First-principles data

HSE06 run on Na2AgAs [Cmme, No. 67] finished: calculated minimum direct band gap = 1.31 eV
r2SCAN run on NaBiS2 (sodium bismuth disulfide) [Fdd2, No. 43] finished: calculated minimum direct band gap = 1.64 eV [measured: NaBiS2 (alloy, Fm-3m): band gap 1.4 eV (nanostructure, optical absorption)]
r2SCAN+rVV10 run on Cs3GeTe3 [C2/c, No. 15] finished: calculated minimum direct band gap = 1.48 eV
HSE06 run on Ba2ZnSb2 [Ibam] finished: calculated minimum direct band gap = 0.99 eV, calculated band-gap energy (incl. SOC) = 0.57 eV
HSE06 run on CaLaInSnO6 [Pc] finished: calculated minimum direct band gap = 4.29 eV
r2SCAN+rVV10 run on Cs9SbTe3 [P4/mmm] finished: calculated minimum direct band gap = 0.94 eV
r2SCANh run on Mg23HgN16 [P1, No. 1] finished: calculated minimum direct band gap = 2.40 eV, calculated band-gap energy (incl. SOC) = 2.39 eV, ρ = 3.31 g/cm3, E_compound − E_competing phases = 49 meV atom⁻¹
HSE06 run on ZnBe3O4 [P-43m, No. 215] finished: calculated minimum direct band gap = 6.27 eV
HSE06 run on Ca2BiNbO6 [R3, No. 146] finished: calculated minimum direct band gap = 4.19 eV, calculated band-gap energy (incl. SOC) = 3.61 eV
HSEsol run on Ca2HfO4 [Pbam, No. 55] finished: calculated minimum direct band gap = 5.42 eV, ρ = 5.98 g/cm3
HSE06 run on OsBeSi [I4mm, No. 107] finished: calculated minimum direct band gap = 2.37 eV, calculated band-gap energy (incl. SOC) = 1.17 eV
HSE06 run on KSbTe [P2_1/m, No. 11] finished: calculated minimum direct band gap = 0.27 eV, calculated band-gap energy (incl. SOC) = 0.13 eV
HSE06 run on As2TeSe2 [C2/m, No. 12] finished: calculated minimum direct band gap = 1.14 eV
HSE06 run on MgZn2BeO4 [I-42m, No. 121] finished: calculated minimum direct band gap = 3.98 eV
HSE06 run on La4Ti3O12 [P2_1/c, No. 14] finished: calculated minimum direct band gap = 4.48 eV [measured: La4Ti3O12 (R-3): optical gap 3.9 eV (at an unstated temperature, from a diffuse-reflectance Tauc plot, on a powder)]
HSE06 run on orthorhombic inverse perovskite Sr3SiO finished: calculated minimum direct band gap = 0.70 eV [measured: optical gap 0.84 eV (from a Tauc plot for a direct gap, at room temperature, by diffuse reflectance, on a pressed powder)]
HSE06 run on Li3AuO [Pm-3m, No. 221] finished: calculated minimum direct band gap = 1.03 eV
HSE06+D3 run on CaSnTe2 [Cmcm, No. 63] finished: calculated minimum direct band gap = 0.30 eV, calculated band-gap energy (incl. SOC) = 0.17 eV, ρ = 5.71 g/cm3, E_compound − E_competing phases = 68 meV atom⁻¹
HSE06 run on RbYTe2 [R-3m, No. 166] finished: calculated minimum direct band gap = 2.97 eV, calculated band-gap energy (incl. SOC) = 1.70 eV
HSE06+D3 run on TlGaO2(OH)2 [P2_1/c, No. 14] finished: calculated minimum direct band gap = 2.77 eV, calculated band-gap energy (incl. SOC) = 2.77 eV, ρ = 7.37 g/cm3, E_compound − E_competing phases = 30 meV atom⁻¹
HSE06 run on Rb15In7Ir8O30 [C2/m] finished: calculated minimum direct band gap = 2.79 eV, calculated band-gap energy (incl. SOC) = 2.56 eV
HSE06 run on Bi2(SO4)3 (bismuth sulphate) [R-3, No. 148] finished: calculated minimum direct band gap = 5.97 eV, calculated band-gap energy (incl. SOC) = 4.66 eV
HSE06 run on BiSc2SbO6 [R3, No. 146] finished: calculated minimum direct band gap = 4.40 eV, calculated band-gap energy (incl. SOC) = 4.14 eV
vdW-DF-cx run on Rb2Ba3Sr8Te12 [R-3m, No. 166] finished: calculated minimum direct band gap = 1.69 eV
r2SCAN run on Ba2LuZrHO5 [I4mm, No. 107] finished: calculated minimum direct band gap = 4.24 eV
HSE06 run on Lu3AlO6 [Cmc21] finished: calculated minimum direct band gap = 5.89 eV, calculated band-gap energy (incl. SOC) = 5.78 eV
r2SCAN+rVV10 run on PdGaSnIrTe2 [P21/c] finished: calculated minimum direct band gap = 0.48 eV
r2SCAN run on CaTaAsO6 [Pna21] finished: calculated minimum direct band gap = 3.54 eV
HSE06 run on Mo5O2S8 [Cmcm] finished: calculated minimum direct band gap = 1.80 eV, calculated band-gap energy (incl. SOC) = 1.57 eV
HSE06 run on BaNb2O6 [P-31m] finished: calculated minimum direct band gap = 5.18 eV, calculated band-gap energy (incl. SOC) = 4.93 eV [measured: BaNb2O6 (C2221): band gap 3.84 eV (powder, diffuse reflectance), band gap 3.77 eV (powder, diffuse reflectance)]
HSE06 run on HfGeSe3 [Pnma] finished: calculated minimum direct band gap = 1.33 eV, calculated band-gap energy (incl. SOC) = 1.27 eV
HSE06 run on NaMgPO4 [Pnma] finished: calculated minimum direct band gap = 7.17 eV